Computed values

We ran PBEsol on Cd at the Ga position in Ag<sub>2</sub>GaAlS<sub>4</sub> in I-4, tetragonal (1 of 5 replaced) and found that its a is 5.646 angstrom, its lattice constant c is 10.56 angstrom, its mean distance between the dopant and its 4 nearest neighbours is 2.488 angstrom and its relative change in mean atomic volume is 1.090 %.

We ran PBE on Sn at the Ga position in a sheet of gallium(II) sulfide (1 of 18 replaced) and found that its a is 3.678 angstrom, its thickness d from the bottommost to the topmost atom is 4.885 angstrom, its mean distance between the dopant and its 4 nearest neighbours is 2.636 angstrom and its relative variation of the area per atom is 1.796 %.

We ran PBE+D3(BJ) on Sb substituting for Te (next to 3 Ga) in InGa3Te2Se2 in P3m1 (1 in 8) and found that its a is 3.966 angstrom, its lattice constant c is 16.34 angstrom, its mean distance between the dopant and its 3 nearest neighbours is 2.631 angstrom and its relative change in mean atomic volume is -1.147 %.

We ran LDA on InAl<sub>2</sub>As<sub>3</sub> in I-4m2, tetragonal and found that its a is 4.084 angstrom, its lattice constant c is 17.28 angstrom, its crystallographic density D<sub>x</sub> is 4.534 g cm⁻³, its mean distance to the closest neighbouring atom is 2.475 angstrom and its shortest interatomic distance is 2.450 angstrom.

When In at the Hg position (next to 4 Te) in Cd<sub>2</sub>Hg<sub>2</sub>SeTe<sub>3</sub> in R3m, rhombohedral (1 of 8 replaced) is calculated with r2SCAN, the a is 4.605 angstrom, the lattice constant c is 44.61 angstrom, the mean distance between the dopant and its 4 nearest neighbours is 2.840 angstrom and the relative change in mean atomic volume is 0.849 %.

When Ga<sub>2</sub>AlP<sub>2</sub>As in P3m1, trigonal is calculated with PBEsol, the a is 3.904 angstrom and the lattice constant c is 9.557 angstrom.

We ran PBEsol on CSi7 in Amm2 and found that its a is 3.631 angstrom, its lattice parameter b is 7.359 angstrom and its lattice constant c is 10.36 angstrom.

When Al at the Pd position in L12 ScPd<sub>3</sub> in Pm-3m, cubic (1 of 24 replaced) is calculated with PBEsol, the a is 3.943 angstrom, the mean distance between the dopant and its 12 nearest neighbours is 2.779 angstrom and the relative change in mean atomic volume is -0.034 %.

When TiTaMo<sub>2</sub> in Imm2, orthorhombic is calculated with PBEsol, the a is 3.157 angstrom, the lattice parameter b is 4.439 angstrom, the lattice constant c is 9.091 angstrom, the crystallographic density D<sub>x</sub> is 10.97 g cm⁻³, the mean distance to the closest neighbouring atom is 2.691 angstrom and the shortest interatomic distance is 2.654 angstrom.

When Fe at the Sn position in BaAg<sub>2</sub>SnS<sub>4</sub> in I222, orthorhombic (1 of 4 replaced) is calculated with r2SCAN, the a is 6.798 angstrom, the lattice parameter b is 7.158 angstrom, the lattice constant c is 8.099 angstrom, the mean distance between the dopant and its 4 nearest neighbours is 2.288 angstrom and the relative change in mean atomic volume is -2.933 %.

When Bi at the Hg position (site 1 of 4) in Hg<sub>4</sub>Se<sub>3</sub>Te in P3m1, trigonal (1 of 16 replaced) is calculated with r2SCAN, the a is 4.462 angstrom, the lattice constant c is 14.71 angstrom, the mean distance between the dopant and its 4 nearest neighbours is 2.975 angstrom and the relative change in mean atomic volume is 2.147 %.

We ran PBEsol on Cu at the Ni position in dinickel boride in I4/mcm, tetragonal (1 of 16 replaced) and found that its a is 4.930 angstrom, its lattice constant c is 4.213 angstrom, its mean distance between the dopant and its 15 nearest neighbours is 2.458 angstrom and its relative change in mean atomic volume is 0.520 %.

We ran r2SCAN on Mg<sub>5</sub>Au in R32, rhombohedral and found that its a is 5.304 angstrom and its lattice constant c is 14.67 angstrom.

We ran PBEsol on MnCoO<sub>2</sub> in P-3m1, trigonal and found that its a is 2.769 angstrom, its lattice constant c is 5.245 angstrom, its crystallographic density D<sub>x</sub> is 6.956 g cm⁻³, its mean distance to the closest neighbouring atom is 2.022 angstrom and its average distance d<sub>avg</sub> from O to the 6 nearest atoms is 2.071 angstrom.

When InGaAlAs<sub>3</sub> in P3m1, trigonal is calculated with r2SCAN, the a is 4.111 angstrom and the lattice constant c is 10.10 angstrom.

When Li<sub>2</sub>H<sub>2</sub>SeO<sub>5</sub> in P2<sub>1</sub>, monoclinic is calculated with PBEsol, the a is 5.625 angstrom, the lattice parameter b is 4.943 angstrom, the lattice constant c is 8.449 angstrom, the crystallographic density D<sub>x</sub> is 2.584 g cm⁻³, the mean distance to the closest neighbouring atom is 1.515 angstrom and the β (conventional cell) is 107.0 °. In experiments on Li2H2SeO5 (P21), a = 5.58, b = 5.028, c = 8.452 Å (diffraction, on the paper's own axes) and the density is 2.56 g/cm³ (298 K).